FeB (Cmcm) by HSE (remark: doubtful: the run may have ended in a false, metastable or unconverged electronic or spin state) → density of states within about 0.2 eV of the Fermi level 0.300 states/eV per atom, spin polarisation near the Fermi level -15.94 %, largest spin moment on one atom 2.825 μB [experiment: FeB (Pnma): ordered moment 1.1 μB (for Fe, 4 K, magnetisation)]
Mo2PtNi (I4/mmm, no. 139) by GGA-PBEsol → density of states within about 0.2 eV of the Fermi level 1.006 states/eV per atom, mean Fermi velocity 3.600 10⁵ m/s, shear modulus (Hill average) 116.6 GPa, Young's modulus (Hill average) 307.3 GPa, elastic constant C11 353.8 GPa, elastic constant C12 281.8 GPa
SnGe5 (Imm2), +1.5% biaxial strain in the (010) plane by DFT-LDA → density of states within about 0.2 eV of the Fermi level 0.026 states/eV per atom, energy relative to the unstrained cell 4.913 meV/atom, mean in-plane stress, positive in tension 2.143 GPa
ZrPt2S3Se3 (P3m1, no. 156) by vdW-DF3-opt2 → density of states within about 0.2 eV of the Fermi level 0.090 states/eV per atom
MgScGa2 (P4/mmm, no. 123) by AM05 → density of states within about 0.2 eV of the Fermi level 0.302 states/eV per atom
Ba2RuZnO6 (Fm-3m, no. 225), under uniaxial strain of +2% in the [111] direction by v2-sregTM (remark: not the ground state) → density of states within about 0.2 eV of the Fermi level 0.503 states/eV per atom, spin polarisation near the Fermi level 99.75 %, largest spin moment on one atom 1.289 μB
ordered Ge0.5Si1.5C3 (Cm, no. 8), under 10 GPa by v2-sregTM → density of states within about 0.2 eV of the Fermi level 0.147 states/eV per atom
BaCu3B2 (P6/mmm, no. 191) by DFT-LDA → density of states within about 0.2 eV of the Fermi level 0.389 states/eV per atom
EuMgZnAl (F-43m), at 1.5 GPa by PBEsol+SOC → density of states within about 0.2 eV of the Fermi level 0.967 states/eV per atom, largest spin moment on one atom 6.431 μB, largest orbital moment on one atom, in size 0.361 μB
Au4AgSn3 (Pmm2, no. 25), under uniaxial strain of -1% in the [001] direction by TM → density of states within about 0.2 eV of the Fermi level 0.390 states/eV per atom
PdPtAgGa (I4/mmm, no. 139) by N12 → density of states within about 0.2 eV of the Fermi level 0.277 states/eV per atom
Nb5V (Cmmm) by r²SCAN+rVV10 → density of states within about 0.2 eV of the Fermi level 1.512 states/eV per atom
Sc6TaSbO2 (Fm-3m, no. 225) by HSE → density of states within about 0.2 eV of the Fermi level 1.015 states/eV per atom
HfAuCl6 (P-1, no. 2) by MS0 → density of states within about 0.2 eV of the Fermi level 0.573 states/eV per atom
InHgBi2P2 (Pm, no. 6) by r²SCAN → density of states within about 0.2 eV of the Fermi level 0.370 states/eV per atom
TiMoPd (P4/nmm), on the lattice of VMoPd by optB88-vdW → density of states within about 0.2 eV of the Fermi level 0.612 states/eV per atom